Computed values

[PBE+D3(BJ)] monoclinic SnHfS2Se2 [Pm, monoclinic], -1% uniaxial strain along [001]: atomic volume = 24 Å³/atom
[DFT (PBE)] orthorhombic BeCo2O3 (beryllium cobalt oxide) [Imm2, orthorhombic] (remark: not the ground state): atomic volume = 10 Å³/atom
[DFT (PBE)] 2H-elemental silicon, +1% biaxial strain in the (10-10) plane, other dimensions held: conduction-band effective mass = 0.28 m_e [measured: unstrained Si (phase not stated): electron mass 0.19 m_e (lowest value of the anisotropic mass)]
[DFT (PBE)] titanium(III) oxide chloride (TiOCl), two-dimensional crystal: vacuum work function = 5.2 eV
[SevenNet-l3i5 (machine-learned potential)] cubic RuSi2 (ruthenium silicide) [Fm-3m, cubic] (remark: doubtful: the cell is unstable against strain in DFT): C11 = 124.3 GPa, C12 = 176.5 GPa, C44 = -203.7 GPa
[MACE-MPA-0 (machine-learned potential)] rhombohedral MgRb2C2O6 [R-3m, rhombohedral]: heat of formation = -2.0 eV atom⁻¹
[DFT (PBE)] tetragonal Al2O2Se [I4/mmm, tetragonal]: heat of formation = -1.8 eV atom⁻¹
[SevenNet-0 (machine-learned potential)] hexagonal GaBaBO3F2 [P-62c, hexagonal], on the lattice of BaAlBO3F2: isotropic shear modulus μ (Hill approximation) = 36.79 GPa, Hill Young's modulus E_H = 95.19 GPa, C11 = 153.8 GPa, C12 = 78.10 GPa, C13 = 41.85 GPa, C33 = 95.63 GPa
[PBE+U] K2NiO2 [I4/mmm], -1% biaxial strain in the (001) plane: maximum spin magnetic moment on a single atom = 1.593 Bohr magnetons
[DFT (PBEsol)] CrN [I4/mmm], +2.4% shear strain between [100] and [001]: net magnetization = 0.0 μB per atom
[GW (G₀W₀@PBE)] B1 strontium monotelluride, -0.8% biaxial strain in the (001) plane: calculated energy gap = 2.6 eV [measured: unstrained SrTe (Fm-3m): smallest direct gap 3.6 eV (optical spectroscopy)]
[DFT (LDA)] aluminium nitride (AlN), +1.5% biaxial strain in the (0001) plane, other dimensions held: calculated energy gap = 3.9 eV [measured: unstrained AlN (P63mc): band gap 6.28 eV]
[DFT (r2SCAN)] tetragonal V-Al compound V2Al [P42/mnm, tetragonal], -2.4% biaxial strain in the (001) plane: density of electronic states g(E) within roughly 0.4 eV on either side of the Fermi level = 0.837 states/eV per atom, strain energy = 16.31 meV atom⁻¹, ⟨σ_∥⟩ (tension positive) = -8.198 GPa
[AM05] Ga2AlN3 [Cm]: conduction-band effective mass = 0.22 m_e
[DFT (PBE)] ZrSiC2 [P63mc]: calculated min. direct gap = 0.910 eV
[Stillinger-Weber (force field)] CdZn3Se4 [P-43m]: isotropic shear modulus μ (Hill approximation) = 30.60 GPa, Hill Young's modulus E_H = 79.69 GPa, C11 = 100.5 GPa, C12 = 50.39 GPa, C44 = 34.99 GPa